LDA predicts that 2H-stannic sulfide has a hole mass (harmonic mean over directions) of 0.645 m_e.

r²SCAN predicts that hexagonal Sc2Y2Si3 in P-6m2 (remark: without LO-TO splitting) has a top optical phonon of 358 cm⁻¹.

PBE predicts that the (11-20) surface of GeSiC2 in R3m (7.9 Å film) has a mean distance to the nearest neighbour of 1.712 Å, a distance between the film's outermost nuclei of 6.871 Å and a shortest distance between two atoms of 1.349 Å.

PBE+D3(BJ) gives a sheet of 1T-TiSe2 in P-3m1 (4 layers) a work function of 5.35 eV.

HSEsol predicts that monoclinic Al3ScY2N6 in C2/m has a computed band gap of 1.78 eV.

HSE06@PBE predicts that B1 yttrium(III) nitride(001) (17.2 Å film) has an ionization potential of 3.95 eV.

r²SCAN predicts that neutral H in an interstitial position in hexagonal Sn3La5 in P63/mcm (32-atom cell, La-rich) has a defect formation energy of -1.03 eV.

r²SCAN predicts that a neutral Cu monovacancy (7-fold site) in monoclinic Cu3Se2 in Cm (30-atom cell, Cu-rich) (remark: doubtful: it includes the strain energy of another functional's geometry) has a defect formation energy of 0.41 eV.

revPBE predicts that monoclinic Pb3SnCs4I12 in Pm (remark: doubtful: it includes the strain energy of another functional's geometry) has an energy of mixing from CsPbI3 and CsSnI3 in the Pnma structure of 0.104 meV/atom.

WC predicts that monoclinic GeSi2N4(010) in P21/m (7.5 Å film) has an ionization potential of 5.86 eV.

PBEsol gives rhombohedral ZrHfC2(10-10) in R-3m (4.7 Å film) a mean distance to the nearest neighbour of 2.149 Å, a distance between the film's outermost nuclei of 3.484 Å and a shortest distance between two atoms of 2.125 Å.

HSE06@PBE predicts that monoclinic NbTaO5(010) in P21/m (7.7 Å film) has a computed band gap of 4.34 eV.

HSE06@PBE gives monoclinic yttrium orthoniobate(001) in P2/c (10.5 Å film) a computed band gap of 5.53 eV. When bulk YNbO4 (C2/c) is measured, the band gap is 4.1 eV (powder, absorption edge and luminescence excitation).

PBE+D3(BJ) gives an atomically thin sheet of orthorhombic ReMoS4 in Pmmn (1 layer) a work function of 4.49 eV.

PBE predicts that a sheet of WS2 in P63/mmc (4 layers) has an electron affinity of 3.88 eV. As measured, WS2 (R3m) has an electron affinity of 3.62 eV (film, 1 layer, inverse photoemission with UPS).

LDA predicts that monoclinic Al4PSbAs2 in Cm has a computed band gap of 0.84 eV.

r²SCAN predicts that the (11-20) surface of CdSiNSb in P3m1 (7.8 Å film) has an ionization potential of 5.00 eV.

PBE predicts that neutral H in an interstitial position in cubic zirconium oxide in Fm-3m (24-atom cell) (remark: doubtful) has a largest spin moment on one atom of 0.309 μB.

PBEsol predicts that neutral Ge on the Te site in alpha-germanium(II) telluride (32-atom cell, Te-rich) has a defect formation energy of 1.65 eV.

r²SCAN predicts that an In substitutional on Cd in B1 cadmium monoxide (6.25% In) has a lattice constant a of 4.732 Å, a mean distance from the doped site to its 6 nearest neighbours of 2.237 Å and a change in volume per atom of 0.453 %.

PBE predicts that ScGaAlInO6 in R3 has an energy of mixing from ScGaAl2O6 and ScGaIn2O6 in the R3 structure of -6.819 meV/atom.

PBE+rVV10L gives the (001) surface of Li4RhH4 in I4/m (8.1 Å film) (remark: doubtful: it includes the strain energy of another functional's geometry) a surface energy of 0.75 J/m².

PBE gives the (100) surface of Cu2As in P4/nmm (9.4 Å film) a work function of 4.80 eV.

r²SCAN gives an O substitutional on N (next to 6 Nb) in monoclinic Nb3TaN4 in Cm (1 in 12) a substitution energy of -1.04 eV.